Simulation summary

Crystal; Space group; measured; Method; V/N [Å³ per atom]
theta-aluminum(III) oxide; #12; volume = 9.37 Å³/atom (diffraction); PBE+D3; 9.5
AlAs₂GaInSb; #5; -; DFT-PBEsol; 26.4
O₆Pb₂RuTa; #123; -; DFT-r2SCAN; 12.9
SSeSn; #164; -; PBE+D3(BJ); 24.0
IrSi₂Ti; #11; -; PET-OMat-S (machine-learned potential); 14.4
L12 TaCo3; Pm-3m; volume = 12.36 Å³/atom (diffraction); DFT-PBEsol; 11.6
costibite cobalt sulfoantimonide; #31; volume = 17.15 Å³/atom (diffraction); SevenNet-l3i5 (machine-learned potential); 17.2
ThCoSi3; I4mm; -; DFT-PBEsol; 16.0